Calculated properties

At the PET-MAD-S 1.6 (machine-learned potential) level, rock-salt tin selenide (space group No. 225) shows a bulk modulus of 50 GPa. In the lab, SnSe (GeS-type orthorhombic (Phase I), Pnma) shows a bulk modulus of 39.8 GPa (powder, 300 K, EOS fit to synchrotron XRD P-V data).
At the vdW-DF-C09 level, Mn1 Ni1 (space group No. 38) shows a volume of 11 Å³/atom. As measured, Mn1 Ni1 (P4/mmm) has a volume of 11.89 Å³/atom (diffraction).
According to PBEsol, Lu1 O8 Ta2 Y1 (space group No. 5) (on the lattice of LaYTa2O8) has a hole mass (harmonic mean over directions) of 1.737 m_e, a shear modulus (Hill average) of 57.47 GPa, a Young's modulus (Hill average) of 148.1 GPa, a Poisson's ratio (Hill average) of 0.289 and a longitudinal speed of sound in a polycrystal of 4.873 km/s.
At the PBE level, Co1 Cu2 Ti1 (space group No. 99) (at 1.5 GPa) shows a density of states at the Fermi level of 0.464 states/eV per atom.
At the optB88-vdW level, Ge2 Hf1 Li2 Sr1 (space group No. 189) (remark: doubtful: it includes the strain energy of another functional's geometry) shows an energy of formation of -0.5 eV/atom.
According to r2SCAN+D3(BJ), F2 H1 P1 (space group No. 19) (+2% biaxial strain in the (001) plane) has a longest distance from F to its first shell of neighbours of 1.610 Å and a strain normal to the (001) plane of -0.350 %.
At the PET-MAD-S 1.6 (machine-learned potential) level, Hf1 O6 Sr2 Ti1 (space group No. 123) (+0.5% uniaxial strain along [110]) shows an energy relative to the unstrained cell of 0.300 meV/atom and a uniaxial stress, positive in tension of 1.498 GPa.
According to PBE+D4, Al2 La1 Lu1 O6 (space group No. 121) (-1% biaxial strain in the (001) plane) has a computed band gap of 3.7 eV.
According to WC, an isolated sheet of Hf1 Se4 Sn1 has a work function of 6.0 eV.
At the GFN1-xTB (tight binding) level, hexagonal gallium phosphide (-1% biaxial strain in the (10-10) plane) shows a volume of 22 Å³/atom. When unstrained GaP (F-43m) is measured, the volume is 20.24 Å³/atom (diffraction).
At the PBEsol level, Ba1 O6 Sr1 Zr2 (space group No. 38) (+2.4% biaxial strain in the (001) plane) shows a lattice constant a of 8.508 Å, a lattice constant b of 6.018 Å, a lattice constant c of 5.787 Å, a density of 5.642 g/cm³, a mean distance to the nearest neighbour of 2.234 Å and a shortest distance from Zr to its first shell of neighbours of 2.075 Å.
According to MACE-MPA-0 (machine-learned potential), La5 O9 Y1 (space group No. 146) has a lowest optical phonon at the zone centre (negative if imaginary) of 79.13 cm⁻¹.
According to PBEsol, a sheet of NiNbSe4 has an energy of formation of -0.5 eV/atom.
According to rev-vdW-DF2, Al2 Cl1 P1 (space group No. 156) has an energy of formation of -0.4 eV/atom.
At the PBEsol level, Mg2CdZnS4 (space group C2/m) shows an energy of formation of -1.0 eV/atom.
According to r²SCAN, C2 V1 Zr1 (space group No. 12) has a density of states within about 0.2 eV of the Fermi level of 0.433 states/eV per atom.
According to PBEsol, Co1 Hf6 Ni3 Si6 (space group No. 8) (-1.5% biaxial strain in the (001) plane) (remark: doubtful) has an energy relative to the unstrained cell of 7.659 meV/atom.
At the PBE level, MgO<sub>2</sub> (magnesium peroxide) (space group No. 166) shows a density of 3.004 g/cm³, a mean distance to the nearest neighbour of 1.699 Å, a lattice constant a of 3.208 Å, a lattice constant c of 10.48 Å and a shortest distance from Mg to another atom of 2.104 Å. In experiments on MgO2 (Pa-3), the density is 3.3 g/cm³.
According to LAK, Ge2 O8 Pb1 Si1 (space group No. 44) (at 4 GPa) has a computed band gap of 2.2 eV.
According to PBEsol, NbTi3Se8 (space group P-4m2) (at 1 GPa) has a largest spin moment on one atom of 0.576 μB.
At the PBEsol level, Mn6GaSn (space group P-6m2) shows a lattice constant a of 5.233 Å, a lattice constant c of 4.168 Å, a density of 8.704 g/cm³, a mean distance to the nearest neighbour of 2.472 Å, a shortest distance from Ga to its first shell of neighbours of 2.602 Å and a longest distance from Ga to its first shell of neighbours of 2.621 Å.
According to SevenNet-l3i5 (machine-learned potential), K<sub>2</sub>TaCl<sub>6</sub> (potassium hexachlorotantalate(IV)) (space group No. 225) has a volume of 30 Å³/atom. As measured, K2TaCl6 (Fm-3m) has a volume of 27.72 Å³/atom (293 K, diffraction).
At the LDA level, C6 Si5 Ta1 (space group No. 157) shows a computed band gap of 0.0 eV.
According to PBE, Cu2 Ga1 In1 O4 (space group No. 164) (+2.4% biaxial strain in the (0001) plane, other dimensions held) (remark: without LO-TO splitting) has a top optical phonon of 657 cm-1.
According to LDA, VBr<sub>2</sub> (vanadium(II) bromide) (space group No. 164) (on the lattice of VI2) has an elastic constant C11 of 48.55 GPa, an elastic constant C12 of 2.04 GPa, an elastic constant C13 of -4.48 GPa, an elastic constant C33 of -5.37 GPa, an elastic constant C44 of 2.42 GPa and a largest spin moment on one atom of 3.180 μB.
According to PET-OMat-S (machine-learned potential), Co1 Fe2 Mn1 (space group No. 156) has a volume of 10 Å³/atom.
At the MACE-MPA-0 (machine-learned potential) level, O5 Sr2 W1 (space group No. 62) (+2% biaxial strain in the (001) plane) shows a volume of 15 Å³/atom.
According to MACE-MPA-0 (machine-learned potential), Mo1 Sb2 W1 (space group No. 164) (remark: without LO-TO splitting) has a top optical phonon of 99 cm-1.
According to PET-OMAD-S+D3(BJ) (machine-learned potential), Sb<sub>2</sub>Se<sub>3</sub> (antimony selenide) (space group No. 62) (-1% biaxial strain in the (100) plane) has an energy relative to the unstrained cell of 1.445 meV/atom and a mean in-plane stress, positive in tension of -0.922 GPa.
At the PBE level, MgSiO<sub>3</sub> (magnesium metasilicate) (space group No. 155) (+1.2% uniaxial strain along [1-100]) shows a lattice constant a of 4.934 Å, a lattice constant c of 12.88 Å, a density of 3.714 g/cm³, a mean distance to the nearest neighbour of 1.853 Å, a shortest distance from Si to its first shell of neighbours of 1.814 Å and a longest distance from Si to its first shell of neighbours of 1.848 Å. As measured, unstrained MgSiO3 (enstatite, Pbca) has a density of 3.21 g/cm³ (theoretical density).
At the LDA level, Ag4 Ni3 (space group No. 139) shows a computed band gap of 0.0 eV.
According to PBEsol, layered α-lithium aluminate (-1.2% biaxial strain in the (0001) plane) has a strain normal to the (0001) plane of 0.296 %.